r2SCAN+U run on iron(II) oxide (FeO) (#119) finished: formation energy = -1.4 eV/atom; vs experiment: FeO (Fm-3m): formation enthalpy = -272 kJ/mol (powder, tabulated thermochemical value)
DFT-r2SCAN run on VCrCo2Si2 (P-62m), (0001) surface finished: surface energy = 2.4 J/m2
DFT-r2SCAN run on Zr3Mo3B2CN3 (#38) finished: calculated band gap = 0.0 eV
r2SCAN+rVV10 run on TiTa2O7 (#119) finished: volume = 13 Å³/atom
DFT-r2SCAN run on Ni2Co2SeS7 (P1) finished: volume = 15 Å³/atom
r2SCAN+rVV10 run on Fr4RaSr2CaBi4 (#31) finished: formation energy = -0.8 eV/atom
r2SCAN+U run on LiVO2 (I41/amd) finished: shear modulus = 115 GPa, Young's modulus = 277 GPa
DFT-r2SCAN run on Ge3O5 (#1) finished: calculated band gap = 3.9 eV
r2SCAN+rVV10 run on Pb5O4 (#129) finished: volume = 21 Å³/atom
DFT-PBEsol run on Nb4Mn6CoSi(10-10) surface (#164), non-spin-polarized finished: surface energy = 3.4 J/m2
r2SCAN+U run on Fe2VO5 (P4122) finished: largest atomic moment = 3.96 μB, magnetisation = 0.00 T, lead of parallel spins over the best other order = -70 meV per magnetic atom
DFT-r2SCAN run on PdAs4 (#14) finished: density = 6.63 g/cm³, energy above competing phases = 43 meV/atom, cohesive energy = 3.28 eV/atom, states at Fermi level = 0.35 per eV per atom
r2SCAN, Reuss's bound at 300 K run on Y3CuTe5 (#63) finished: Reuss bulk modulus at 300 K by r2SCAN = 29.9 GPa
DFT-PBEsol run on ZnBe3Mo4N8 (#8) finished: formation energy = -0.8 eV/atom
r2SCAN+rVV10 run on TeSeO6 (#148) finished: net magnetic moment = 0.0 μB/atom
DFT-r2SCAN run on LiPt2Al (I4/mmm), species: H2 finished: energy given off on taking up H2 = 0.22 eV per molecule, mass that the first step takes up as H2 = 0.71 %
r2SCAN+rVV10 run on TiSn3O5 (#14) finished: net magnetic moment = 0.0 μB/atom
r2SCAN+rVV10 run on Al2C (#194), non-spin-polarized finished: calculated least direct gap = 0.85 eV
DFT-r2SCAN run on InGe2As(100) surface (#122) finished: work function = 4.4 eV
r2SCAN+U run on NiFe2SiO6 (#62) finished: net magnetic moment = 0.0 μB/atom
DD-RSH-CAM with spin-orbit coupling run on gallium oxide (Ga2O3) (#71) finished: calculated excess of the least direct gap over the band gap by DD-RSH-CAM = 0.00 eV
r2SCAN+rVV10 run on Y7O7Te2Cl2F (R3m) finished: net magnetic moment = 0.0 μB/atom
DFT-HSE06 run on NaBaHgSb (#129) finished: calculated band gap = 1.2 eV
DFT-r2SCAN run on La2MgCo4 (Cmmm) (remark: the magnetic order is undecided) finished: largest atomic moment = 1.90 μB, magnetisation = 0.53 T, size of the spin polarisation at Fermi level = 41 %, lead of parallel spins over the best other order = 0.0 meV per magnetic atom